DFT results

HfO2 [P6_3mc] by PBE+D3(BJ) => shear modulus (VRH average) 53.67 GPa, polycrystalline Young's modulus (Hill) 130.4 GPa, C11 379.5 GPa, C12 94.39 GPa, C13 26.92 GPa [observed: HfO2 (P21/c): shear modulus 109.2 GPa (powder, sonic resonance at room temperature); HfO2 (monoclinic, P21/c): Young's modulus 240 GPa (298 K)]
LiNbO3-type MgSiO3 by PBEsol => low-frequency dielectric constant 12.9 [observed: MgSiO3 (phase not stated): static permittivity 6 (ceramic, at 1 MHz)]
InNiAu2 [Pmmm] by rev-vdW-DF2 => near-Fermi-level density of states (DOS, window half-width ≈ 0.2 eV) 0.593 states/eV per atom, ⟨v_F⟩ 4.949 10⁵ m/s
InGaS2 [R3m] by PBE+D3(BJ) => electron effective mass 0.16 mₑ
TiO2-II by LDA => volume per atom 9.9 Å3/atom [observed: TiO2 (P42/mnm): volume 10.41 Å³/atom (diffraction)]
Al3PAs2 [Imm2] by PBE => volume per atom 22.7 Å3/atom
NbVO4 [P2_1/c], NM calculation by PBEsol (remark: doubtful: it includes the strain energy of another functional's geometry) => total energy referenced to the ferromagnetically initialised calculation 226.4 meV per V atom
TiHfGe2O8 [Pm], ε_[010] = +0.8%, uniaxial by GLLB-SC => calculated E_g^dir 5.935 eV
Sn3SiO8 [Cmmm] by CHGNet 0.3.0 (machine-learned potential) => volume per atom 11.4 Å3/atom
cubic perovskite PbCsF3 by SevenNet-0 (machine-learned potential) => volume per atom 23.5 Å3/atom [observed: volume 21.77 Å³/atom (diffraction)]
cinnabar-type HgSe [P3221] by PBEsol => C13 26.08 GPa, C33 59.67 GPa, C44 19.21 GPa, Voigt-Reuss-Hill Poisson ratio ν_VRH 0.298, polycrystalline longitudinal sound velocity 2.388 km s⁻¹, speed of sound (shear waves, polycrystal) 1.282 km s⁻¹ [observed: HgSe (F-43m): Poisson's ratio 0.361 (isotropic average of measured elastic constants)]
Cs2TeBr6 [Fm-3m], lattice parameters set to Cs2TeI6 values by PBEsol => ⟨ε_∞⟩ 3.324, polarization-averaged long-wavelength refractive index 1.823, refractive index difference n_e − n_o 0.000
PdCoGeSi [Pmm2], lattice parameters set to CoNiGeSi values by MS2 => magnetization M 0.14 μB per atom
zinc blende GaN [F-43m] by PBE+D3(BJ)-ATM (remark: without LO-TO splitting) => highest-frequency Γ mode without LO–TO splitting 530 cm-1 [observed: highest zone-centre phonon 552 cm⁻¹]
NiHfSi2 [P4/mmm] by r2SCAN => E_form -0.40 eV/atom
AlGa2In2N5 [I-4m2] by GFN1-xTB (tight binding) => energy relative to the ordered Imm2 structure 11.80 meV/atom
Cr2MoTiC2 [P4mm] by SevenNet-0 (machine-learned potential) => shear modulus (VRH average) 65.04 GPa, polycrystalline Young's modulus (Hill) 182.0 GPa, C11 398.2 GPa, C12 311.9 GPa, C13 218.5 GPa, C33 417.8 GPa
tetragonal LiH2N, (110) plane strained biaxially by -1.5% by HSE06@PBE => calculated E_g^dir 5.066 eV
GaAlIn4Sb6 [P3m1], (0001) plane strained biaxially by -2.4% by PBE => average in-plane stress (σ_xx + σ_yy)/2 (tensile > 0) -2.213 GPa
Zn2GaAl3O8 [Cm] by PBE => shortest Al–X distance (X in the first shell) 1.757 Å, maximum first-shell Al–neighbour separation r_max 2.049 Å
WMgCu2O6 [R3] by PBEsol => volume per atom 10.4 Å3/atom
AlGaNAs [P3m1], (0001) plane strained biaxially by -3% by PBEsol => volume per atom 15.4 Å3/atom
GaAlSb2 [R3m] by PBE (remark: without LO-TO splitting) => highest-frequency Γ mode without LO–TO splitting 307 cm-1
SnPb8SiGe2 [I4/mmm] by LDA => bulk modulus 49 GPa
MgGeSSe [R3m] by PBEsol => calculated bandgap energy 0.90 eV
Mn2RuBa3O9 [Cm] by PBE+U => magnetization M 0.13 μB per atom
MgMnSeTe [Pmm2] by HSE06 (remark: not the ground state) => maximum local spin moment 4.488 μ_B
Ni4GeSi3 [Pm], (001) plane strained biaxially by +3% by GFN1-xTB (tight binding) (remark: doubtful: it relaxed to a cell whose proportions differ from the given one's by over 8%) => strain-induced change in total energy 8.483 meV/atom, average in-plane stress (σ_xx + σ_yy)/2 (tensile > 0) 3.290 GPa
Zn4InAlO7 [P63/mmc] by SevenNet-l3i5 (machine-learned potential) => volume per atom 12.0 Å3/atom
CdTeMoO6 [P-42_1m], biaxially strained by +2.4% in the (001) plane, cell otherwise fixed by rev-vdW-DF2 => calculated E_g^dir 3.230 eV [observed: unstrained CdTeMoO6 (tetragonal, P-421m): band gap 3.59 eV]
Au2PbPSb [Amm2], +4.5% biaxial strain in the (001) plane by PBE => maximum first-shell Sb–neighbour separation r_max 2.673 Å, lattice strain perpendicular to the (001) planes -3.337 %
NiO [P63/mmc] by PBEsol => magnetization M 0.00 μB per atom